{"compound": "K4Li4TeS3", "space_group": "I4mm", "method": "DFT (PBEsol)", "remark": "doubtful", "hole mass (harmonic mean over directions) [m_e]": 1.032}
{"compound": "KTaO3", "space_group": "Pm-3m", "method": "RPBE", "remark": "doubtful", "hole mass (harmonic mean over directions) [m_e]": 1.512}
{"compound": "defect chalcopyrite cadmium thiogallate", "space_group": "I-4", "system": "at 3 GPa", "method": "DFT-LDA", "hole mass (harmonic mean over directions) [m_e]": 0.378, "lab value": "CdGa2S4 (I-4) at ambient pressure: hole mass = 0.59 m_e (single crystal, 10 K, analysis of measured exciton spectra)"}
{"compound": "InAl2PAs2", "space_group": "I-4m2", "method": "DFT-LDA", "hole mass (harmonic mean over directions) [m_e]": 0.203, "shear modulus (Hill average) [GPa]": 38.41, "Young's modulus (Hill average) [GPa]": 98.15, "elastic constant C11 [GPa]": 134.0, "elastic constant C12 [GPa]": 32.34}
{"compound": "MgZn2O3", "space_group": "I4/mmm", "system": "-1.5% uniaxial strain along [001]", "method": "DFT (PBEsol)", "remark": "doubtful", "hole mass (harmonic mean over directions) [m_e]": 1.089, "uniaxial stress, positive in tension [GPa]": -3.186}
{"compound": "calcium fluoride", "space_group": "Fm-3m", "system": "at 10 GPa", "method": "DFT (PBEsol)", "hole mass (harmonic mean over directions) [m_e]": 1.750}
{"compound": "hawleyite (cadmium sulfide)", "system": "+2.4% biaxial strain in the (001) plane, other dimensions held", "method": "DFT (PBEsol)", "hole mass (harmonic mean over directions) [m_e]": 0.263, "mean in-plane stress, positive in tension [GPa]": 2.812, "lab value": "unstrained CdS (phase not stated): hole mass = 0.81 m_e (1.7 K, cyclotron resonance)"}
{"compound": "ScAlN2", "space_group": "R3m", "method": "DFT (PBE)", "remark": "doubtful", "hole mass (harmonic mean over directions) [m_e]": 2.276}
{"compound": "cubic BAs", "space_group": "F-43m", "system": "+1.6% biaxial strain in the (111) plane", "method": "DFT (PBEsol)", "hole mass (harmonic mean over directions) [m_e]": 0.230, "shear modulus (Hill average) [GPa]": 123.6, "Young's modulus (Hill average) [GPa]": 278.8, "energy relative to the unstrained cell [meV/atom]": 7.659, "mean in-plane stress, positive in tension [GPa]": 5.532, "lab value": "unstrained BAs (cubic, F-43m): shear modulus = 128 GPa, Young's modulus = 388 GPa (single crystal)"}
{"compound": "InAl3P4", "space_group": "P-4m2", "system": "on the lattice of InGa3P4", "method": "rSCAN", "hole mass (harmonic mean over directions) [m_e]": 0.339}
{"compound": "Na3ScIn2S6", "space_group": "C2/m", "method": "DFT (PBEsol)", "remark": "doubtful", "hole mass (harmonic mean over directions) [m_e]": 1.064}
{"compound": "Al6P5N", "space_group": "P31m", "method": "DFT (PBEsol)", "hole mass (harmonic mean over directions) [m_e]": 0.427, "shear modulus (Hill average) [GPa]": 49.33, "Young's modulus (Hill average) [GPa]": 126.8, "highest zone-centre vibration of the computed cell [cm⁻¹]": 603.0, "energy of mixing from AlN and AlP in the P63mc structure [meV/atom]": 72.94, "Poisson's ratio (Hill average)": 0.286}
{"compound": "Li3As", "space_group": "P63/mmc", "system": "on the lattice of Li3P", "method": "DFT (PBEsol)", "hole mass (harmonic mean over directions) [m_e]": 0.537}
{"compound": "CaZn2P2", "space_group": "P-3m1", "system": "-2% uniaxial strain along [0001]", "method": "DFT (PBEsol)", "hole mass (harmonic mean over directions) [m_e]": 0.235, "energy relative to the unstrained cell [meV/atom]": 2.868, "uniaxial stress, positive in tension [GPa]": -2.361}
{"compound": "ScAl3N4", "space_group": "Cm", "method": "DFT (PBEsol)", "remark": "doubtful", "hole mass (harmonic mean over directions) [m_e]": 2.899}
{"compound": "ScInN2", "space_group": "I-42d", "method": "DFT (PBEsol)", "hole mass (harmonic mean over directions) [m_e]": 1.642, "shear modulus (Hill average) [GPa]": 43.84, "Young's modulus (Hill average) [GPa]": 119.2, "elastic constant C11 [GPa]": 171.8, "elastic constant C12 [GPa]": 122.6}